rhombohedral SnPbSSe (#160) was studied in DFT-PBEsol, where its volume equals 26 Å³/atom. KTaO3 (Pm-3m) (started as P4mm) was studied in DFT-r2SCAN, where its volume equals 13 Å³/atom. In the lab, it shows a volume of 12.69 Å³/atom (298 K, diffraction). Within r2SCAN+SOC, tetragonal SnScMg2 (#123) is found to have a volume of 22 Å³/atom. trigonal Au2Pt2Mo (#164) was studied in DFT-r2SCAN, where its volume equals 16 Å³/atom. tetragonal AcCsF4 (#123) (under uniaxial strain of +2% in the [001] direction) was studied in PBEsol+SOC, where its volume equals 21 Å³/atom. tetragonal Pb4CGe3 (#115) (ε_biax = -3% in the (001) plane) was studied in vdW-DF3-opt2, where its volume equals 28 Å³/atom. Within DFT-PBEsol, monoclinic Ga3AlN3As (#8) is found to have a volume of 14 Å³/atom. monoclinic ordered La3As1.5P0.5 (#8) was studied in r2SCAN+D3(BJ)-ATM, where its volume equals 33 Å³/atom. Within DFT-PBEsol, tetragonal BiCaO2I (#107) is found to have a volume of 21 Å³/atom. stannite SnCdCu2S4 (#121) was studied in HSE12, where its volume equals 21 Å³/atom. cubic CuPt6Mg (#225) was studied in DFT-HSE06, where its volume equals 15 Å³/atom. trigonal Pd2LaSrP2 (#164) was studied in vdW-DF3-opt2, where its volume equals 21 Å³/atom. trigonal AlGa2BSb4 (#156) (ε_biax = -1% in the (0001) plane) was studied in DFT-PBEsol, where its volume equals 25 Å³/atom. Within PET-MAD-S 1.6 (machine-learned potential), ZrTa5Al3C3 (Cm) is found to have a volume of 15 Å³/atom. Ba4SnGeSeS7 (P1) was studied in vdW-DF3-opt1, where its volume equals 28 Å³/atom. Y3PdZn2 (P-3m1) was studied in DFT-r2SCAN, where its volume equals 22 Å³/atom. orthorhombic AlAgTa (#74) was studied in DFT-HSE06, where its volume equals 16 Å³/atom. Within PET-MAD-S 1.6 (machine-learned potential), tetragonal TaHf3C4 (#123) is found to have a volume of 12 Å³/atom. Within vdW-DF3-opt1, tetragonal V3Se2 (#139) is found to have a volume of 16 Å³/atom. Within r2SCAN+rVV10+SOC, Pb7SnSe8 (Fm-3m) is found to have a volume of 28 Å³/atom. Within DFT-HSE06, monoclinic ordered Na0.5Li0.5AuF4 (#12) is found to have a volume of 15 Å³/atom. Within DFT-PBEsol, tetragonal Mn2Ba3S6 (#139) is found to have a volume of 24 Å³/atom. Within DFT-PBEsol, orthorhombic WNbAsP (#44) is found to have a volume of 16 Å³/atom. NbW (P4/nmm) was studied in DFT (LDA), where its volume equals 16 Å³/atom.